Within r2SCAN+SOC, tetragonal Hf5Se4 in I4/m (using the Hf5Te4 cell parameters) is found to have an electronic DOS in a window of about ±0.2 eV centered on the Fermi energy of 0.635 states/eV per atom.
Experiment gives CuO (C2/c) a volume of 10.13 Å³/atom (diffraction). Within DFT (r2SCAN), rhombohedral CuO in R3m is found to have a volume per atom of 11.2 Å³ per atom.
θ-Al2Cu in I4/mcm ((100)-plane biaxial strain: +2.4%, cell clamped out of plane) was studied in SevenNet-0 (machine-learned potential), where its strain energy equals 9.154 meV/atom and its mean in-plane stress σ∥ (positive = tensile) equals 3.865 GPa.
MgCu2-type ScNi2 was studied in DFT (r2SCAN), where its electronic DOS in a window of about ±0.2 eV centered on the Fermi energy equals 0.675 states/eV per atom.
Ti6Co4Si3Ge3 in Amm2 was studied in SevenNet-0 (machine-learned potential) (remark: without LO-TO splitting), where its top zone-centre optical mode equals 411 cm⁻¹.
Within DFT (r2SCAN), BaCaAsBr in R-3m is found to have a K0 of 30 GPa.
In the lab, UCuP2 (I4/mmm) shows a net moment of 0.245 μB/atom (by magnetic measurements, on a single crystal). tetragonal UCuP2 in I4/mmm (under biaxial strain of +4.5% in the (001) plane) was studied in DFT-PBEsol, where its net magnetic moment μ equals 0.35 Bohr magnetons per atom.
Within MACE-MPA-0 (machine-learned potential), Mo2In2C in P63/mmc (+1% biaxial strain in the (0001) plane) is found to have a strain energy of 2.293 meV/atom and a mean in-plane stress σ∥ (positive = tensile) of 2.190 GPa.
Within sX-LDA, triclinic C10HgMn2O10 in P-1 (under 3 GPa) is found to have a computed energy band gap of 3.21 eV.
Experimentally, AsS (realgar, P21/c) has an optical gap of 2.4 eV (photoconductivity). Within PBEsol+D3, cubic AsS in F-43m is found to have a computed energy band gap of 0.00 eV.
Within DFT (r2SCAN), SrBa3Au4 in P3m1 is found to have a ΔEf of -0.67 eV/atom.
monoclinic NiAlCl6 in C2/m was studied in r2SCAN+rVV10, where its volume per atom equals 21.3 Å³ per atom.
CrF6 in R-3 (at 6 GPa) was studied in DFT (LDA), where its computed energy band gap equals 1.69 eV.
D022 VPt3 in I4/mmm (no spin) was studied in DFT (LDA) (remark: doubtful: it includes the strain energy of another functional's geometry), where its total energy referenced to the ferromagnetically initialised calculation equals -1.32 meV per V atom.
orthorhombic BaCaZnS3 in Cmcm was studied in HSE12s, where its computed smallest direct gap equals 3.325 eV.
cubic FeIr3 in Pm-3m (under biaxial strain of +1.5% in the (111) plane) was studied in DFT-PBEsol, where its electronic DOS in a window of about ±0.4 eV centered on the Fermi energy equals 1.122 states/eV per atom, its highest spin magnetic moment among all atomic sites equals 2.407 Bohr magnetons, its strain energy equals 12.53 meV/atom and its mean in-plane stress σ∥ (positive = tensile) equals 9.692 GPa.
Within DFT-PBEsol, monoclinic ScAg2InS4 in P2/m (remark: doubtful) is found to have a harmonic mean of the directional hole effective masses of 0.523 m_0.
Within hybrid DFT (HSE06), KInSe2 in R-3m (on the lattice of AgInSe2) is found to have a single-crystal elastic constant C33 of 107.3 GPa, a single-crystal elastic constant C44 of 51.35 GPa, a Poisson's ratio (Hill) of 0.339, a longitudinal wave speed cL in a polycrystal of 4.830 km s⁻¹, a polycrystalline shear wave velocity of 2.385 km s⁻¹ and a Debye temperature ΘD from the average sound velocity of 281.6 K.
ZrTa2C3 in I4/mmm (-1.2% uniaxial strain along [100]) was studied in SevenNet-0 (machine-learned potential), where its strain energy equals 1.622 meV/atom and its uniaxial stress (tension positive) equals -3.662 GPa.
In the lab, unstrained Bi2Se2Te (alloy, R-3m) shows a band gap of 0.25 eV (ARPES at 10-80 K). rhombohedral Bi2Se2Te in R3m ((0001)-plane biaxial strain: +3%, cell clamped out of plane) was studied in PBE0, where its computed smallest direct gap equals 1.326 eV.
Pt2Pd3Si4 in P3m1 was studied in AM05, where its computed energy band gap equals 0.00 eV.
tetragonal ScPd6Sb in P4/mmm was studied in DFT-PBEsol, where its ΔEf equals -0.65 eV/atom.
Within DFT (r2SCAN), Nb2V2B3 in C2/m is found to have a mean distance between the boron site and the 6 closest atoms of 2.197 Å.
Within evGW0@r2SCAN, orthorhombic InAl3PAs3 in Pmm2 is found to have a computed smallest direct gap of 2.100 eV.